First-principles data

Measurements on Ga0.5Al0.5N (alloy, P63mc) find an electronic permittivity of 4.4 (film, in the basal plane, infrared ellipsometry). Within r²SCAN, ordered Ga₀.₅Al₀.₅N [P3m1, No. 156] is found to have a mean electronic relative permittivity of 4.757, a long-wavelength refractive index (mean over directions) of 2.181 and a birefringence (extraordinary less ordinary index) of 0.034. The (0001) face of ω-Ti (12.1 Å film) was studied in LDA, where its density of states within about 0.2 eV of the Fermi level equals 1.007 states/eV per atom. Within GGA-PBEsol, the (110) surface of Mn2FeNi [P4/mmm] (4.0 Å film) (remark: doubtful) is found to have a spin polarisation near the Fermi level of -25.11 %. ordered Sr₀.₅Ca₀.₅RuO₃ [I4̄2m, No. 121] was studied in HSE, where its net magnetic moment equals 0.40 μB per atom. A free-standing 2D crystal of AlSe (aluminum selenide) [C2/m, No. 12] (5 layers) was studied in HSE06@PBE, where its ionization potential equals 5.26 eV. ZnSc2O4 [Fd-3m] was studied in GGA-PBE, where its formation energy equals -2.90 eV per atom. The (010) surface of Al3InN4 [Cm] (8.0 Å film) was studied in MACE-MPA-0 (machine-learned potential), where its surface energy equals 1.67 J/m². Within GGA-PBE, ordered HfSn₀.₅Ge₀.₅O₄ [Immm, No. 71] is found to have a mean electron effective mass of 0.32 electron masses. Within r²SCAN, Zn substituting for Si in Cr3Si [Pm-3n] (25% Zn) is found to have a lattice constant a of 4.485 Å, a mean distance from the doped site to its 12 nearest neighbours of 2.524 Å and a change in volume per atom of 0.837 %. Within PBE+D3(BJ), a free-standing 2D crystal of MoSeTe [P3̄m1, No. 164] (2 layers) is found to have an electron affinity of 4.36 eV. The (0001) face of Lu [P6₃/mmc, No. 194] (8.2 Å film) was studied in PET-OMat-S (machine-learned potential), where its surface energy equals 0.87 J/m². Within GGA-PBEsol, TiPt₃Si₄ (titanium platinum silicide) [Pm, No. 6] is found to have a density of states within about 0.4 eV of the Fermi level of 0.508 states/eV per atom.